## Hf1 V10 Zr1 in C2/m, -0.8% biaxial strain parallel to (001)
r²SCAN results
DOS within ~0.4 eV of EF: 1.566 states/eV per atom
energy relative to the unstrained structure: 0.969 meV atom⁻¹
⟨σ∥⟩ (tension positive): -1.084 GPa

## Ge3 Pt2 Si1 in Pn-3m
GGA-PBEsol results
DOS within ~0.4 eV of EF: 0.382 states/eV per atom
mixing energy relative to PtSi2 and PtGe2 in the Fm-3m structure: 22.21 meV atom⁻¹

## N2 Ti1 V1 in C2/m
HSE results
remark: doubtful: a missing or small moment may come from starting with too little spin, or none
DOS within ~0.4 eV of EF: 0.395 states/eV per atom

## Ca2VO4 in Fd-3m
LDA results
DOS within ~0.4 eV of EF: 0.451 states/eV per atom
spin polarisation near the Fermi level: 92.94 %
maximum local spin moment: 0.973 μ_B

## SnGe5SiC in Pm
optB86b-vdW results
DOS within ~0.4 eV of EF: 0.110 states/eV per atom

## η-Mn3N2, under uniaxial strain of -2.4% in the [001] direction, other dimensions fixed
r2SCAN+rVV10 results
DOS within ~0.4 eV of EF: 0.327 states/eV per atom
maximum local spin moment: 3.438 μ_B
expt.: unstrained Mn3N2 (I4/mmm): ordered moment 3.4 μB (for Mn, 11 K, neutron powder diffraction)

## Ge1 Nb4 V1 in Amm2
OFR2 results
DOS within ~0.4 eV of EF: 0.958 states/eV per atom

## 1T-TaSe2
optB86b-vdW results
DOS within ~0.4 eV of EF: 0.502 states/eV per atom

## In4Bi2SbSe in I-42m
GGA-PBEsol results
DOS within ~0.4 eV of EF: 0.279 states/eV per atom
GH: 9.77 GPa
Young's modulus (Voigt–Reuss–Hill average): 26.92 GPa
second-order elastic constant C11: 48.32 GPa
second-order elastic constant C12: 32.26 GPa
second-order elastic constant C13: 31.14 GPa

## Hf1 Se1 in P6_3/mmc
LDA results
DOS within ~0.4 eV of EF: 0.330 states/eV per atom

## Ir2 Nb1 in I4_1/amd
HSE12s results
DOS within ~0.4 eV of EF: 0.974 states/eV per atom

## Al1 Ge1 Pt1 in F-43m
GGA-PBEsol results
remark: doubtful
DOS within ~0.4 eV of EF: 0.316 states/eV per atom

## Hf1 Si2 Ta3 in Fmm2
mBEEF results
DOS within ~0.4 eV of EF: 0.536 states/eV per atom

## Ir2 Nb1 V5 in P-4m2
GGA-PBEsol results
DOS within ~0.4 eV of EF: 0.846 states/eV per atom
GH: 123.0 GPa
Young's modulus (Voigt–Reuss–Hill average): 317.4 GPa
maximum zone-centre vibrational frequency of the computational cell: 353.9 1/cm
mixing energy relative to Nb3Ir and V3Ir in the Pm-3n structure: 37.20 meV atom⁻¹
ν_VRH: 0.291

## As1 Ga4 N3 in Cm
r²SCAN results
DOS within ~0.4 eV of EF: 0.053 states/eV per atom

## In1 O4 W1 in P2_1/c
rev-vdW-DF2 results
DOS within ~0.4 eV of EF: 0.405 states/eV per atom

## Al2BiAsTe4 in P2/m
LDA results
DOS within ~0.4 eV of EF: 0.476 states/eV per atom

## Hf1 Rh1 in P2_1/m
MS0 results
DOS within ~0.4 eV of EF: 0.569 states/eV per atom

## Fe1 Pt1 in Pmma
LDA results
DOS within ~0.4 eV of EF: 0.945 states/eV per atom
maximum local spin moment: 2.689 μ_B
expt.: Fe1 Pt1 (P4/mmm): ordered moment 2.8 μB (for Fe, by neutron diffraction, on a bulk sample)

## Mg2Sc6Fe3Co in I4mm
GGA-PBEsol results
DOS within ~0.4 eV of EF: 0.859 states/eV per atom
GH: 41.57 GPa
Young's modulus (Voigt–Reuss–Hill average): 106.3 GPa
maximum zone-centre vibrational frequency of the computational cell: 307.8 1/cm
mixing energy relative to MgSc3Co2 and MgSc3Fe2 in the P4/mmm structure: -9.239 meV atom⁻¹
ν_VRH: 0.279

## AlB2-type MgB2 in P6/mmm
r2SCAN+D4 results
DOS within ~0.4 eV of EF: 0.218 states/eV per atom

## C1 N5 Zr6 in R32, cell parameters taken from Nb6CN5
HSE results
DOS within ~0.4 eV of EF: 0.414 states/eV per atom

## Hf3ZrV2N6 in P-6m2, on the lattice of Hf3ZrNb2N6
HSE results
DOS within ~0.4 eV of EF: 0.373 states/eV per atom

## Ag1 Cu7 P4 in P-43m
HSE results
DOS within ~0.4 eV of EF: 0.336 states/eV per atom
maximum zone-centre vibrational frequency of the computational cell: 338.6 1/cm
mixing energy relative to Cu2P and Ag2P in the Fm-3m structure: 26.44 meV atom⁻¹

## C6 Ge5 Sn3 in Cm
HSE results
DOS within ~0.4 eV of EF: 0.160 states/eV per atom

## Cu1 Ir1 Rh3 in Cm
LDA (VWN) results
DOS within ~0.4 eV of EF: 1.176 states/eV per atom

## C6 Nb1 Si5 in P3m1
MS-PBEl results
DOS within ~0.4 eV of EF: 0.186 states/eV per atom

## Ca2 Mg1 Rh3 in R-3m
GGA-PBEsol results
remark: doubtful: the average over energy may be far from the value at the Fermi level itself, and can even change the other way
DOS within ~0.4 eV of EF: 0.922 states/eV per atom

## Ba2Sr2Mg4Si3Ge in I4mm
GGA-PBEsol results
DOS within ~0.4 eV of EF: 0.160 states/eV per atom

## In5AlN3P3 in P3m1, +3.6% shear strain between [0001] and [1-100]
HSE results
DOS within ~0.4 eV of EF: 0.038 states/eV per atom
energy relative to the unstrained structure: 2.687 meV atom⁻¹
tangential stress: 1.238 GPa

## C1 Hf3 Zr3 in P1
HSE results
DOS within ~0.4 eV of EF: 0.553 states/eV per atom
mixing energy relative to Hf6C and Zr6C in the P-31m structure: 0.251 meV atom⁻¹

## S5 Se3 Sn3 Ta1 in Pm
r²SCAN results
DOS within ~0.4 eV of EF: 0.159 states/eV per atom